Ag(BF4)2 [C2/m] | r2SCAN+rVV10 (remark: elastically unstable) | mass per unit volume: 3.81 g/cm^3
YInS3 [P21/m] | r2SCAN+rVV10 shifted to the HSE06 gap | long-wavelength refractive index: 2.28 | ε_inf: 5.22 | optical constant n at 589 nm: 2.41 | birefringence Δn at long wavelengths: 0.036 | Δn at 589 nm: 0.054 | Abbe number (ν_d): 13
LaTaRu2 [P4/mmm] | r2SCAN | absolute value of the nuclear quadrupole coupling constant of tantalum: 232 MHz | position of the highest-frequency peak in the tantalum NQR spectrum: 49.7 MHz | electric field gradient V_zz at Ru: 3.64 ×10²¹ V/m² | asymmetry parameter of the electric field gradient at Ru: 0.00 | absolute value of the nuclear quadrupole coupling constant of ruthenium: 40.5 MHz | position of the highest-frequency peak in the ruthenium NQR spectrum: 12.2 MHz
Sc3RuCu2 [P4/mmm] | r2SCAN | absolute value of the nuclear quadrupole coupling constant of copper: 4.64 MHz | position of the highest-frequency peak in the copper NQR spectrum: 2.32 MHz
Zr3CBiN [P-3m1] | r2SCAN | average Bader volume of Zr: 13.5 Å³ | average Bader volume of C: 15.0 Å³ | average Bader volume of Bi: 29.6 Å³ | average Bader volume of N: 13.1 Å³
Ba7Al13 [P-3m1] | r2SCAN | average Bader volume of Ba: 28.1 Å³ | average Bader volume of Al: 26.9 Å³
HfTi4Zn5 [P4/mmm] | r2SCAN | N(E_F) including spin-orbit coupling: 0.25 per eV per atom | spin-orbit-corrected cohesive energy E_coh: 3.43 eV per atom
TiTaW3 [Cm] | r2SCAN | color coordinate L*: 79 | color coordinate a*: 1 | b* coordinate in CIELAB colour space: 3 | C*_ab: 3
BaPd5P2 [Immm] | r2SCAN | absorption cross section per unit volume of a small sphere in water from 400 to 700 nm: 19 μm²/μm³ | absorption cross section per unit volume of a small sphere in water from 700 to 1350 nm: 8.9 μm²/μm³
ZrPdZn2 [P21/m] | r2SCAN | hyperbolic bandwidth: 0.00 eV | mean interband ε″ (800–2500 nm): 39
Hf9InSn2 [P4/mmm] | r2SCAN | color coordinate L*: 77 | color coordinate a*: 6 | b* coordinate in CIELAB colour space: 2 | C*_ab: 6
Hf3Ni2Zn [P4/mmm] | r2SCAN | nearest-neighbour Hf–Ni distance: 2.72 Å | nearest-neighbour Hf–Zn distance: 2.84 Å
C4H12AlN [P21/c] | r2SCAN+rVV10 | average Bader volume of N: 12.4 Å³ | average Bader volume of H: 8.5 Å³ | average Bader volume of Al: 5.5 Å³ | average Bader volume of C: 8.9 Å³
Re2OBr8 [P-1] | r2SCAN+rVV10 | nearest-neighbour Re–O distance: 1.82 Å | nearest-neighbour Re–Br distance: 2.43 Å
Pd6SnSbTe [I4mm] | r2SCAN | hyperbolic bandwidth: 0.00 eV | mean interband ε″ (800–2500 nm): 46
Er3Co2Ge4 [C2/m] | r2SCAN | C46: 9.3 GPa
AgCu7F12 [R-3] | r2SCAN+U | calculated energy gap for the semiconducting spin direction: 1.54 eV
Sr6Sb2ON [Fm-3m] | r2SCAN+rVV10 | reflectivity at 450 nm: 29 % | reflectivity at 550 nm: 21 % | reflectivity at 633 nm: 13 % | reflectivity at 650 nm: 12 %
Ca2NiCoN2 [P42/mnm] | r2SCAN | cell volume per atom: 14.7 A^3/atom
Cs2LiNbTe4 [Fddd] | r2SCAN+rVV10 | calculated minimum direct energy gap: 1.29 eV | calculated E_g (with SOC): 1.21 eV
CaAuSb [P63mc] | r2SCAN | cell volume per atom: 25.1 A^3/atom [experimental value: CaAuSb (P63/mmc): volume 23.85 Å³/atom (diffraction)]
Cu2SnTe2 [C2/c] | r2SCAN+rVV10 | formation enthalpy: -0.04 eV per atom
NaAlMo2O8 [P-3m1] | r2SCAN | electric field gradient V_zz at Na: -1.29 ×10²¹ V/m² | asymmetry parameter of the electric field gradient at Na: 0.00 | absolute value of the nuclear quadrupole coupling constant of sodium: 3.25 MHz | position of the highest-frequency peak in the sodium NQR spectrum: 1.62 MHz | electric field gradient V_zz at Al: -0.188 ×10²¹ V/m² | asymmetry parameter of the electric field gradient at Al: 0.00
FeTi5N6 [C2/m] | r2SCAN | PDOS(E_F) of iron 3d orbitals per eV per atom of Fe: 0.88 | PDOS(E_F) of titanium 3d orbitals per eV per atom of Ti: 0.61 | PDOS(E_F) of nitrogen 2p orbitals per eV per atom of N: 0.10